DFT results

compound	symmetry	method	volume [Å³ per atom]	observed
calomel (mercurous chloride)	-	r2SCAN meta-GGA	28	volume = 27.35 Å³/atom (diffraction)
mercury telluride	#216	rVV10	37	volume = 33.70 Å³/atom (diffraction)
ZrIrSn	#190	rVV10	20	ZrIrSn (P-62m): volume = 18.88 Å³/atom (diffraction)
Mg₁₀Si₃O₁₄(OH)₄	#34	AM05	9	volume = 8.94 Å³/atom (diffraction)
rhombohedral CsGeCl3	R3m	PBE+D3	31	-
calcite-type cadmium carbonate	-	RPBE	13	volume = 11.39 Å³/atom (diffraction)
Mo2BC	Cmcm	LAK	11	-
CuV₂S₄	#227	RPBE	18	-
Nd₃Ga₃Ge₂O₁₀S₃	#190	r2SCAN0	15	-
Ba₃GeS₅	#62	optB88-vdW	28	volume = 27.49 Å³/atom (296 K, diffraction)
rock salt vanadium nitride	#225	r2SCAN+D4	9	volume = 8.79 Å³/atom (diffraction)
NiSO4	Cmcm	DFT-LDA	10	volume = 10.68 Å³/atom (diffraction)
Ba2YInSe5	Cmc21	revTPSS	30	volume = 29.37 Å³/atom (153 K, diffraction)
titanium oxybromide	#59	revPBE+D3	17	volume = 18.77 Å³/atom (diffraction)
FeCr2O4	Fd-3m	r2SCAN+D4	10	volume = 10.50 Å³/atom (diffraction)
CePt	#63	HSE06 hybrid DFT	25	volume = 23.78 Å³/atom (diffraction)